Within r²SCAN, IST (In3SbTe2) (P-3m1) is found to have a formation energy of -0.3 eV per atom.
Within r²SCAN, SnF3 (Fm-3m) is found to have a formation energy of -2.6 eV per atom.
Within r²SCAN, BaZn7S8 (P-4m2) is found to have a formation energy of -1.1 eV per atom.
ordered K0.25Na0.75H (R-3m) was studied in r2SCAN+rVV10, where its formation energy equals -0.3 eV per atom.
Within r²SCAN, ScSbO3 (Pnma) is found to have a formation energy of -2.5 eV per atom.
Within r²SCAN, Y3Ni2Rh2Pb13 (P4232) is found to have a formation energy of -0.2 eV per atom.
Within r²SCAN, Mg2Pd5HgPb2 (R3m) is found to have a formation energy of -0.4 eV per atom.
antifluorite lithium telluride (Fm-3m) was studied in r2SCAN+rVV10, where its formation energy equals -1.2 eV per atom. When it is measured, the formation enthalpy is -85 kcal/mol (298 K).
Cs2AuN3 (P4/mbm) was studied in r2SCAN+rVV10, where its formation energy equals -0.3 eV per atom.
Rb4Ga4SiBr12 (P1) was studied in r2SCAN+rVV10, where its formation energy equals -1.3 eV per atom.
SrCaN (C2/m) was studied in optB86b-vdW, where its formation energy equals -0.8 eV per atom.
sodium iodate (NaIO3) (Pnma) was studied in r²SCAN, where its formation energy equals -1.0 eV per atom. When it is measured, the formation enthalpy is -481.8 kJ/mol (298.15 K, National Bureau of Standards evaluation of thermochemical measurements).
HgPt2Se3 (P-3m1) was studied in r²SCAN, where its formation energy equals -0.4 eV per atom.
Within r2SCAN+rVV10, NbOBrF (Imm2) is found to have a formation energy of -2.4 eV per atom.
SnTa2O6 (C2/c) was studied in r²SCAN, where its formation energy equals -2.7 eV per atom.
NaYCu2As2 (P-3m1) was studied in r²SCAN, where its formation energy equals -0.8 eV per atom.